We ran GW (G0W0 from PBEsol) on AlAs (aluminum arsenide) (-1.2% strain applied along the [110] axis) and found that its calculated band gap is 1.9 eV. In the lab, unstrained AlAs (F-43m) shows a band gap of 2.13 eV (indirect).
When PtS (P42/mmc) is calculated with PBEsol, the volume is 18 Å³ per atom. In the lab, PtS (P42/mmc) shows a volume of 18.36 Å³/atom (diffraction).
We ran HSE06 on zinc-blende CdSe (F-43m) (at 2 GPa) and found that its calculated band gap is 1.3 eV. In experiments on CdSe (sphalerite, F-43m) at ambient pressure, the band gap is 1.7 eV (300 K, direct).
We ran PET-OMAD-S+D3(BJ) (machine-learned potential) on half-Heusler lithium zinc nitride and found that its mean lattice thermal conductivity at 300 K is 18.67 W/(m K) and its mean lattice thermal conductivity at 300 K with a single isotope of each element is 22.96 W/(m K).
We ran PET-OMat-S (machine-learned potential) on wurtzite beryllium oxide (P6₃mc, hexagonal) and found that its mean lattice thermal conductivity at 300 K is 297.5 W/(m K), its lattice thermal conductivity across the c axis at 300 K is 298.1 W/(m K), its lattice thermal conductivity along the c axis at 300 K is 296.4 W/(m K) and its mean lattice thermal conductivity at 300 K with a single isotope of each element is 303.3 W/(m K). Measurements on it find a thermal conductivity of 270 W/(m K) (ceramic, 298 to 573 K), a thermal conductivity of 370 W/(m K) (bromellite, in the basal plane) and a thermal conductivity of 2.2 W/(cm K) (ceramic, 99.5% BeO).
When TaNb3P4 (C2) is calculated with PBEsol, the shear modulus (Hill average) is 120.6 GPa, the Young's modulus (Hill average) is 303.2 GPa, the highest zone-centre vibration of the computed cell is 414.4 cm⁻¹, the energy of mixing from NbP and TaP in the I41md structure is -1.057 meV/atom, the Poisson's ratio (Hill average) is 0.257 and the longitudinal speed of sound in a polycrystal is 6.873 km/s.
When Li₈Te₃S (Pm-3m, cubic) is calculated with PET-OMAD-S (machine-learned potential), the volume is 20 Å³ per atom.
We ran r2SCAN on TiMoVC2 (R3m) and found that its resistivity at 300 K is 20 μΩ cm.
When cubic double perovskite barium magnesium tungstate is calculated with PBEsol, the lattice constant a is 8.088 Å, the density is 7.266 g/cm³, the mean distance to the nearest neighbour is 2.137 Å, the shortest distance from Ba to its first shell of neighbours is 2.861 Å and the longest distance from Ba to its first shell of neighbours is 2.861 Å. In the lab, Ba2MgWO6 (Fm-3m) shows a = 8.098 Å.
We ran PBEsol on hcp cadmium (P6₃/mmc, hexagonal) (+0.8% strain applied along the [0001] axis) and found that its density of states within about 0.2 eV of the Fermi level is 0.216 states/eV per atom, its mean Fermi velocity is 14.44 10⁵ m/s, its Drude plasma energy (mean over directions) is 8.002 eV, its Drude plasma energy (in the basal plane) is 7.828 eV, its Drude plasma energy (along c) is 8.341 eV and its resistivity times mean free path, ρλ (mean over directions) is 12.08 10⁻¹⁶ Ω m².
We ran PBEsol on B1 titanium carbide (+1.6% biaxial strain parallel to (110)) and found that its density of states within about 0.2 eV of the Fermi level is 0.152 states/eV per atom, its mean Fermi velocity is 5.509 10⁵ m/s, its Drude plasma energy (mean over directions) is 3.581 eV, its resistivity times mean free path, ρλ (mean over directions) is 23.77 10⁻¹⁶ Ω m², its energy relative to the unstrained cell is 8.673 meV/atom and its mean in-plane stress, positive in tension is 8.624 GPa.
We ran PW91 on HfMoCO (P3m1) and found that its volume is 12 Å³ per atom.
We ran MACE-MPA-0 (machine-learned potential) on LiAgGe (P6₃/mmc, hexagonal) and found that its volume is 17 Å³ per atom.
We ran PBE on YGa₂ (P6/mmm, hexagonal) (+1.2% biaxial strain parallel to (0001)) and found that its calculated band gap is 0.0 eV. As measured, unstrained YGa2 (C32, P6/mmm) has a band gap of 0 eV (a metal, no gap).
When Li₂AuGe (F-43m, cubic) is calculated with PBEsol (remark: without LO-TO splitting), the top optical phonon is 384 cm⁻¹.
When GaInN₂ (R3m, rhombohedral) is calculated with PBEsol (remark: without LO-TO splitting), the top optical phonon is 647 cm⁻¹.
We ran PBEsol on δ-AuSn (P6₃/mmc, hexagonal) (-0.8% biaxial strain parallel to (11-20)) and found that its resistivity at 300 K is 11 μΩ cm. Experiment gives unstrained AuSn (P63/mmc) a resistivity of 8 μΩ cm (298 K).
When Ag₂CuIn (P-6m2, hexagonal) is calculated with PBE (remark: doubtful: it includes the strain energy of another functional's geometry), the energy of formation is 0.1 eV per atom.
When Mg₂Ni₃B (R-3m, rhombohedral) is calculated with PBEsol (remark: without LO-TO splitting), the top optical phonon is 420 cm⁻¹.
We ran PBEsol on Sn (tin) (P6₃/mmc, hexagonal) and found that its bulk modulus is 42 GPa. Experiment gives Sn (I41/amd) a bulk modulus of 52 GPa.
When rock salt silicon carbide (Fm-3m, cubic) is calculated with GFN1-xTB (tight binding), the volume is 9 Å³ per atom. When SiC (R3m) is measured, the volume is 10.35 Å³/atom (diffraction).
When Cu₃AlGa₂O₆ (C2/m, monoclinic) is calculated with PET-OMAD-S (machine-learned potential), the volume is 11 Å³ per atom.
We ran PBEsol on In₂AlP₂Sb (I-4m2, tetragonal) and found that its bulk modulus is 62 GPa.
When LaPt₂B₂C (lanthanum platinum borocarbide) (I4/mmm, tetragonal) is calculated with TPSS (remark: doubtful: it includes the strain energy of another functional's geometry), the energy of formation is -0.7 eV per atom.
We ran PBEsol on KAuF₆ (potassium hexafluoroaurate) (R-3m, rhombohedral) and found that its bulk modulus is 17 GPa.
When Al (aluminum) (at p = 9 GPa) is calculated with PBE, the density of states within about 0.2 eV of the Fermi level is 0.367 states/eV per atom, the mean Fermi velocity is 14.68 10⁵ m/s, the Drude plasma energy (mean over directions) is 12.36 eV and the resistivity times mean free path, ρλ (mean over directions) is 5.056 10⁻¹⁶ Ω m². In experiments on Al (Fm-3m) at ambient pressure, the plasma energy is 15.2 eV (from fit of measured dielectric function to free-electron model, optical) and the product of resistivity and mean free path is 7.6 10⁻¹⁶ Ω m² (single crystal, by Fuchs' model, residual resistivity against thickness).
We ran PBEsol on KLiSe (P4/nmm, tetragonal) (+1.5% biaxial strain parallel to (110)) and found that its lattice constant a is 4.476 Å, its lattice constant c is 7.295 Å, its density is 2.842 g/cm³, its mean distance to the nearest neighbour is 2.866 Å, its shortest distance from K to its first shell of neighbours is 3.303 Å and its longest distance from K to its first shell of neighbours is 3.411 Å. In experiments on unstrained KLiSe (P4/nmm), a = 4.517, c = 7.241 Å (Guinier X-ray powder diffraction).
We ran PBEsol on ZnTe (zinc telluride) (-1% biaxial strain parallel to (110)) and found that its calculated band gap is 1.3 eV. Experiment gives unstrained ZnTe (zinc blende, F-43m) a band gap of 2.25 eV.
We ran PET-OMAD-S (machine-learned potential) on HgZnSeTe (R3m, rhombohedral) (remark: without LO-TO splitting) and found that its top optical phonon is 175 cm⁻¹.
When AlB2-type hafnium diboride (P6/mmm, hexagonal) (-0.8% strain applied along the [0001] axis) is calculated with PBEsol, the resistivity from phonons at 300 K (in the basal plane) is 4.318 μΩ cm, the resistivity from phonons at 300 K (along c) is 5.369 μΩ cm, the electron-phonon coupling constant λ is 0.120 and the electrons' mean free path at 300 K is 50.20 nm. In experiments on unstrained HfB2 (P6/mmm), the resistivity is 11 μΩ cm and the resistivity is 9.09 μΩ cm.
When TaNb₂C₃ (P-3m1, trigonal) is calculated with PBEsol, the density of states within about 0.2 eV of the Fermi level is 0.318 states/eV per atom, the shear modulus (Hill average) is 218.2 GPa, the Young's modulus (Hill average) is 535.8 GPa, the elastic constant C11 is 604.7 GPa, the elastic constant C12 is 169.4 GPa and the elastic constant C13 is 210.9 GPa.
We ran PBEsol on rock salt sodium bromide (Fm-3m, cubic) and found that its mean electron mass is 0.31 electron masses.